First-principles data

Crystal	Symmetry	Case	Theory	Remark	Result	observed
Si2ON2	Cmc21	-	BEEF-vdW	-	bulk modulus K 125 GPa	-
red bronze KMo3O9	C2/m	-	r2SCAN+U	-	mean atomic volume 13.8 A^3/atom	volume 13.59 Å³/atom (diffraction)
spinel CuRh2S4	Fd-3m	-	SCAN	-	magnetic moment per atom 0.00 μ_B/atom	-
CuAu-I-type platinum manganese	-	-	PBE+D3	-	lattice parameter along the a axis 2.773 Å; unit cell dimension c 3.684 Å	a = 2.726, c = 3.712 Å (diffraction)
Cs2ZnGe3Se8	P212121	-	DFT (PBE)	-	E_f -0.66 eV atom⁻¹	-
wulfenite (lead molybdate)	-	-	B3LYP	the highest of several in any direction	LO phonon frequency at Γ 900 cm^-1	-
LiLuF4	I41/a	-	r2SCANh	-	orientation-averaged shear modulus G 36.3 GPa; Young's modulus of a randomly oriented polycrystal 96.5 GPa; ν (polycrystalline) 0.330; elastic constant C11 140 GPa; elastic constant C12 60.3 GPa; elastic constant C13 68.9 GPa	-
C15 NdPt2	-	-	LAK	-	mean atomic volume 20.3 A^3/atom	volume 18.98 Å³/atom (diffraction)
A15 Nb3Au	-	-	revTPSS	-	lattice parameter along the a axis 5.189 Å	a = 5.203 Å
trigonal EuZn2P2	P-3m1, #164	-	optB88-vdW	-	E_f -0.78 eV atom⁻¹	-
rock-salt silver fluoride	Fm-3m, #225	-	r2SCAN+D3	-	mean atomic volume 14.7 A^3/atom	volume 14.89 Å³/atom (diffraction)
Heusler Pd2HfAl	Fm-3m	-	SCAN	-	lattice parameter along the a axis 6.341 Å	a = 6.373 Å (polycrystal, powder X-ray diffraction)
cubic La2O3	Ia-3	-	HSE06 hybrid DFT	-	E_f -3.53 eV atom⁻¹	La2O3 (A-type hexagonal, P-3m1): formation enthalpy -1793.7 kJ/mol
antifluorite Li2Se	Fm-3m	-	r2SCAN+D3	-	mean atomic volume 17.3 A^3/atom	volume 18.05 Å³/atom (diffraction)
barite-type barium chromate	-	-	revPBE	-	calculated min. direct gap 2.92 eV	band gap 2.63 eV
CuMnO2	C2/m	-	r2SCAN+rVV10	-	orientation-averaged shear modulus G 45.1 GPa; Young's modulus of a randomly oriented polycrystal 122 GPa; ν (polycrystalline) 0.351; elastic constant C11 140 GPa; elastic constant C12 63.3 GPa; elastic constant C13 99.8 GPa	-
α-tellurium dioxide	-	-	BEEF-vdW	-	mean atomic volume 16.2 A^3/atom	volume 14.70 Å³/atom (diffraction)
triclinic niobium pentabromide (NbBr5)	P-1, #2	using the r2SCAN-rVV10 relaxed structure	HSE06 with spin-orbit coupling	-	calculated min. direct gap 2.36 eV	-
gold (Au)	-	-	r2SCAN+D4	-	lattice parameter along the a axis 4.109 Å	a = 4.1 Å (fcc, 298 K)
orthorhombic Na2ZnSn2S6	Fdd2, #43	-	r2SCAN+rVV10	-	E_f -0.85 eV atom⁻¹	-
orthorhombic lithium metasilicate (Li2SiO3)	Cmc21, #36	-	LAK	-	E_f -2.74 eV atom⁻¹	formation enthalpy -1648.1 kJ/mol (298 K)
Zr2Ag	I4/mmm	-	HSE06 hybrid DFT	-	lattice parameter along the a axis 3.256 Å; unit cell dimension c 12.140 Å	a = 3.246, c = 12.004 Å (X-ray powder diffraction)
rhombohedral antimony telluride	R-3m, #166	-	AM05	from a calculation that gave no moduli	elastic constant C11 58.7 GPa; elastic constant C12 13.8 GPa; elastic constant C13 2.3 GPa; elastic constant C33 -0.1 GPa; elastic constant C44 5.0 GPa; elastic constant C66 22.5 GPa	-
Pd2HfGa	Fm-3m	-	r2SCAN+rVV10	-	magnetic moment per atom 0.00 μ_B/atom	-
YbFe2O4	R-3m	-	r2SCAN+rVV10	-	cohesive energy E_coh 5.64 eV atom⁻¹	-
FeSi-type PtAl	-	-	HSE06, corrected for spin-orbit coupling	-	E_f -1.19 eV atom⁻¹	formation enthalpy -199.9 kJ/mol (quoted from the de Boer and Pretorius compilations)
tetragonal europium orthovanadate	I41/amd, #141	-	HSEsol	-	magnetic moment per atom 1.00 μ_B/atom	-
cubic HoIr	Pm-3m, #221	-	r2SCAN+D4	in its own antiferromagnetic order; 4f moments left out	magnetic moment per atom 0.00 μ_B/atom	-
cubic strontium titanate	-	-	revPBE+D3	of the electrons alone, at long wavelengths	real part of the refractive index 2.49; birefringence δ 0.000	refractive index 2.49; SrTiO3 (phase not stated): size of the birefringence 0.001 (single crystal, 99% 18O-substituted, ferroelectric, approximate low-temperature maximum, zero field, rotating analyzer)
Bi4Ge3O12	I-43d	-	optB88-vdW	-	elastic constant C33 119 GPa; elastic constant C44 40.3 GPa; elastic constant C66 40.3 GPa	C44 43.6 GPa (single crystal, 298 K)
orthorhombic osmium diboride	Pmmn, #59	-	r2SCAN0	-	lattice parameter along the a axis 2.849 Å; unit-cell parameter b 4.662 Å; unit cell dimension c 4.062 Å	a = 4.686, b = 2.873, c = 4.078 Å (orthorhombic OsB2 type, 300 K, Pmmn setting, powder XRD, on the paper's own axes)
ferroelectric sodium nitrite	-	-	optB88-vdW	-	E_f -1.02 eV atom⁻¹	formation enthalpy -358.7 kJ/mol (298.15 K, evaluated value quoted from National Bureau of Standards Technical Note 270)